Computed values

HfCrSi2C4 (P3m1) by DFT (PBEsol) → atomic volume 11.7 Å^3/atom
TiHfNbC3 (Imm2) by HSE12s → computed bandgap energy 0.00 eV
KTaO3 (R-3) by DFT (PBEsol) → polycrystalline shear wave velocity 2.438 km s⁻¹, Debye temperature from elastic constants 328.1 K; vs lab value: KTaO3 (cubic perovskite, Pm-3m): Debye temperature = 594 K (from elastic constants)
zinc-blende HgTe, (110) plane strained biaxially by +1% by DFT (r2SCAN) (remark: doubtful) → κ_l,avg (300 K) 1.351 W/(m K), Tr(κ_L)/3 at room temperature with zero isotopic mass variance 1.353 W/(m K); vs lab value: unstrained HgTe (F-43m): thermal conductivity = 2.14 W/(m K) (300 K, less the electrons' part, lattice conductivity quoted from Whitsett and Nelson)
Ga2AlAs3 (F222) by DFT (r2SCAN) → atomic volume 18.6 Å^3/atom
Ru2CuAl3 (Pm), cell parameters taken from Ag2CuAl3 by hybrid DFT (HSE06) → mean density of states in a window of roughly ±0.2 eV centred on E_F 0.557 states/eV per atom
cinnabar (HgS) (P3221), (11-20) plane strained biaxially by -1.6% by HSE06+D3(BJ) → minimum optical phonon frequency ω_min at the Γ point (imaginary modes negative) 34.62 cm⁻¹
ZrReSi (P-62m) by r²SCAN+D3(BJ)-ATM+SOC → ΔH_f -0.84 eV atom⁻¹